Calculations on wurtzite-stannite Cu2CdGeS4 in Pmn21 with DD-RSH-CAM with spin-orbit coupling yield a computed energy gap of 2.21 eV. When it is measured, the band gap is 2.05 eV (orthorhombic).
Calculations on tetragonal Ga$_{4}$GeSb$_{2}$Te in I$\bar{4}$2m, No. 121 with HSE06 yield a computed energy gap of 0.79 eV.
Calculations on 3R-silver nickelate with r2SCAN yield a computed energy gap of 0.00 eV.
With DD-r2SCANH with spin-orbit coupling, we obtain for ZnCN2 in I-42d a computed energy gap of 6.10 eV. In the lab, it shows a band gap of 4.32 eV (indirect gap).
Calculations on Hf3WN6 in Cmc21 with G0W0 with spin-orbit coupling yield a computed energy gap of 2.64 eV.
With HSE06, we obtain for orthorhombic SnGeO$_{4}$ in Cmmm, No. 65 a computed energy gap of 3.06 eV.
With HSE06, we obtain for monoclinic Bi$_{3}$SbTe$_{6}$ in P2$_{1}$/m, No. 11 a computed energy gap of 0.95 eV.
Calculations on orthorhombic Ca$_{5}$In$_{2}$As$_{6}$ in Pbam, No. 55 with HSE06 yield a computed energy gap of 0.93 eV.